With MS-B86bl, we obtain for NbRuMo₄ [Cmmm] an electronic density of states near the Fermi level (within about 0.2 eV) of 0.860 states/eV per atom.
Calculations on ScSbS [P4/nmm] (under uniaxial strain of +4.5% in the [001] direction) with DFT (r2SCAN) yield an electronic density of states near the Fermi level (within about 0.2 eV) of 0.132 states/eV per atom, a strain energy of 16.94 meV/atom and an applied uniaxial stress (σ > 0 for tension) of 5.109 GPa.
With DFT (PBEsol), we obtain for Zr₂CoN₂ [I4/mmm] an electronic density of states near the Fermi level (within about 0.2 eV) of 0.385 states/eV per atom.
With MGGAC, we obtain for TaS₂ [R3̄m] an electronic density of states near the Fermi level (within about 0.2 eV) of 0.500 states/eV per atom and an average electron speed at the Fermi level of 5.328 10⁵ m/s.
Calculations on Ti₄AlSn [P6̄m2] with DFT (PBEsol) yield an electronic density of states near the Fermi level (within about 0.2 eV) of 1.054 states/eV per atom.
Calculations on V4AlSn [I422] with MS1 yield an electronic density of states near the Fermi level (within about 0.2 eV) of 0.900 states/eV per atom.
With DFT (r2SCAN), we obtain for Co₇In [Fm3̄m] (external pressure of 7.5 GPa) an electronic density of states near the Fermi level (within about 0.2 eV) of 0.783 states/eV per atom, a degree of spin polarisation around E_F of -65.99 % and a highest spin magnetic moment among all atomic sites of 1.927 μB.
With DFT (r2SCAN), we obtain for Ti5Ta [P-62m] an electronic density of states near the Fermi level (within about 0.2 eV) of 1.338 states/eV per atom.
With DFT (PBEsol), we obtain for Sr₂IrAl₂ [C2/m] an electronic density of states near the Fermi level (within about 0.2 eV) of 0.628 states/eV per atom.
With DFT (PBEsol), we obtain for AlBiSe [Cmc21] an electronic density of states near the Fermi level (within about 0.2 eV) of 0.156 states/eV per atom.
With DFT (LDA), we obtain for TiPdNi₄ [F4̄3m] (under uniaxial strain of +2.4% in the [001] direction) an electronic density of states near the Fermi level (within about 0.2 eV) of 1.093 states/eV per atom.
Calculations on 1T-ZrTe₂ [P3̄m1] (under uniaxial strain of -0.8% in the [11̄00] direction) with DFT (LDA) yield an electronic density of states near the Fermi level (within about 0.2 eV) of 0.331 states/eV per atom and an average electron speed at the Fermi level of 4.489 10⁵ m/s.
Calculations on FeCo2Rh [I-4m2] (on the lattice of FeIr2Rh) with hybrid DFT (HSE06) yield an electronic density of states near the Fermi level (within about 0.2 eV) of 0.394 states/eV per atom, a degree of spin polarisation around E_F of -45.26 % and a highest spin magnetic moment among all atomic sites of 3.499 μB.
Calculations on ZrPtSe₃Te [Cm] with DFT (LDA) yield an electronic density of states near the Fermi level (within about 0.2 eV) of 0.249 states/eV per atom.
With DFT (PBEsol), we obtain for Mn₂IrCo₂PdGa₂ [P4̄m2] (-1.2% isotropic strain within the (001) plane) an electronic density of states near the Fermi level (within about 0.2 eV) of 0.387 states/eV per atom, a degree of spin polarisation around E_F of 58.10 %, a highest spin magnetic moment among all atomic sites of 3.206 μB, a strain energy of 2.162 meV/atom and an average in-plane stress (tensile positive) of -2.043 GPa.
With DFT (r2SCAN), we obtain for NiPd₂CuSn₄ [C2/m] an electronic density of states near the Fermi level (within about 0.2 eV) of 0.446 states/eV per atom.
Calculations on Ti₃Ru₄Sb [R3̄m] with BEEF-vdW yield an electronic density of states near the Fermi level (within about 0.2 eV) of 0.811 states/eV per atom.
With DFT (PBEsol), we obtain for HfFeBC [P4/nmm] (+1.5% isotropic strain within the (001) plane) (remark: not the ground state) an electronic density of states near the Fermi level (within about 0.2 eV) of 0.357 states/eV per atom, a degree of spin polarisation around E_F of -49.38 %, a highest spin magnetic moment among all atomic sites of 1.366 μB, a MAE per atom (> 0 for easy axis) of 0.054 meV/atom, a K_u of 0.822 MJ/m³ and a m_L (most magnetic element) of 0.047 μB.
Calculations on Sn₂Te₃ [R3̄m] with DFT (r2SCAN) yield an electronic density of states near the Fermi level (within about 0.2 eV) of 0.341 states/eV per atom.
Experiment gives BaMn2As2 (I4/mmm) an ordered moment of 3.9 μB (ThCr2Si2 type, for Mn). With AM05, we obtain for BaMn2As2 [I4/mmm] an electronic density of states near the Fermi level (within about 0.2 eV) of 0.224 states/eV per atom and a highest spin magnetic moment among all atomic sites of 3.070 μB.
With DFT (PBEsol), we obtain for PtCuAl [Imma] (on the lattice of RuCuAl) an electronic density of states near the Fermi level (within about 0.2 eV) of 0.377 states/eV per atom.
With DFT (PBEsol), we obtain for La2Ir3NiP4 [P-4m2] (+3.6% shear strain between [110] and [001]) an electronic density of states near the Fermi level (within about 0.2 eV) of 0.570 states/eV per atom, a strain energy of 6.228 meV/atom and a τ_shear of 3.341 GPa.
Calculations on SrTaO3 [I4/mcm] with optB86b-vdW yield an electronic density of states near the Fermi level (within about 0.2 eV) of 0.237 states/eV per atom.
Calculations on Cd₂Sn₂SeS₃ [I4/mmm] with rSCAN yield an electronic density of states near the Fermi level (within about 0.2 eV) of 0.157 states/eV per atom.